With SevenNet-0 (machine-learned potential), we obtain for HfNbIr$_6$ in Fm-3m, #225 an average volume per atom of 15 Å3/atom. With BEEF-vdW, we obtain for OsIn3 in P42/mnm an average volume per atom of 24 Å3/atom. Calculations on beta-InSe in P63/mmc (-1% uniaxial strain along [0001]) with rVV10 yield an average volume per atom of 31 Å3/atom. With LDA, we obtain for TiCrIr6 in P4/mmm, no. 123 an average volume per atom of 14 Å3/atom. With PBEsol+D3(BJ)-ATM, we obtain for YPd2Al3 in P6/mmm an average volume per atom of 17 Å3/atom. Calculations on C$_4$H$_4$O$_2$ in P2$_1$, #4 (external pressure of 1.5 GPa) with rVV10 yield an average volume per atom of 9 Å3/atom. As measured, C4H4O2 (P21) at ambient pressure has a volume of 10.77 Å³/atom (262 K, diffraction). Calculations on In$_2$AlSb$_3$ in I4/mmm, #139 (uniaxial strain ε = +3% along [110]) with PBEsol yield an average volume per atom of 26 Å3/atom. With PBEsol, we obtain for Pt$_2$Al$_3$ in P6$_3$/mmc, #194 (external pressure of 6 GPa) an average volume per atom of 16 Å3/atom. Calculations on Co$_2$PdSe$_4$ in P1, #1 (Cm atomic arrangement) with r2SCAN yield an average volume per atom of 17 Å3/atom. Calculations on AuIn4P2 in C2/m with r2SCAN yield an average volume per atom of 24 Å3/atom. Calculations on Pt7Pd2 in P-31m with PET-OMat-S (machine-learned potential) yield an average volume per atom of 16 Å3/atom. With PET-OMat-S (machine-learned potential), we obtain for BaCu$_2$BiSb in Pmmn, #59 an average volume per atom of 25 Å3/atom. With PET-MAD-S 1.6 (machine-learned potential), we obtain for CZTS in Ama2, #40 an average volume per atom of 20 Å3/atom. When Cu2ZnSnS4 (I-4) is measured, the volume is 20.02 Å³/atom (293 K, diffraction). Calculations on TaNbPd6 in P21/m (at 8 GPa) with PBEsol yield an average volume per atom of 14 Å3/atom. With PBEsol, we obtain for ordered AlP$_{0.125}$As$_{0.625}$Sb$_{0.25}$ in R3m, #160 ((11-20)-plane biaxial strain: -1%) an average volume per atom of 24 Å3/atom. Calculations on Mo3S4 in R-3 with GAM yield an average volume per atom of 19 Å3/atom. Measurements on it find a volume of 18.99 Å³/atom (diffraction). With CHGNet 0.3.0 (machine-learned potential), we obtain for PbGe$_3$C$_2$ in P3m1, #156 ((11-20)-plane biaxial strain: -2.25%) (remark: doubtful: it relaxed to a cell whose proportions differ from the given one's by over 8%) an average volume per atom of 18 Å3/atom. Calculations on LiGeP in P6$_3$mc, #186 with PBEsol yield an average volume per atom of 18 Å3/atom. With r2SCAN, we obtain for KOsBr$_6$ in R-3m, #166 (external pressure of 1 GPa) an average volume per atom of 34 Å3/atom. With PET-OMAD-S (machine-learned potential), we obtain for Ta$_5$Ag in C2/m, #12 an average volume per atom of 18 Å3/atom. With SevenNet-l3i5+D3(BJ) (machine-learned potential), we obtain for Sb$_3$As$_5$O$_{14}$ in P-1, #2 an average volume per atom of 13 Å3/atom. With HSE06, we obtain for Ta3Co3Al2 in R32 an average volume per atom of 14 Å3/atom. Calculations on Li$_2$HgSiSe$_4$ in Fmm2, #42 with PBEsol yield an average volume per atom of 24 Å3/atom. With r2SCAN+SOC, we obtain for TaIrGe in P-43m, #215 an average volume per atom of 19 Å3/atom. With r2SCAN, we obtain for HfRu3C in Pm-3m (+0.8% biaxial strain in the (110) plane) an average volume per atom of 14 Å3/atom. With PET-MAD-S 1.6 (machine-learned potential), we obtain for Li$_2$MgSiS$_4$ in I-4, #82 ((001)-plane biaxial strain: +1%) an average volume per atom of 20 Å3/atom. With HSE06, we obtain for Au2SnSb2 in R-3m (-1.5% biaxial strain in the (0001) plane) an average volume per atom of 24 Å3/atom. Calculations on NbNi2 in Fd-3m (-0.8% biaxial strain in the (001) plane) with r2SCAN yield an average volume per atom of 13 Å3/atom. With HSE06, we obtain for Ru$_4$IrNi in P3m1, #156 an average volume per atom of 13 Å3/atom. With PBEsol, we obtain for magnesium orthogermanate in I-42d, #122 ((001)-plane biaxial strain: +3%) an average volume per atom of 12 Å3/atom. Measurements on unstrained Mg2GeO4 (Fd-3m) find a volume of 10.01 Å³/atom (diffraction). Calculations on Sr$_6$Ga$_2$O in Fm-3m, #225 with r2SCAN+rVV10 yield an average volume per atom of 32 Å3/atom. Calculations on ordered Ge$_{1.5}$Si$_{0.5}$C in Imm2, #44 with PET-OMAD-S (machine-learned potential) yield an average volume per atom of 15 Å3/atom.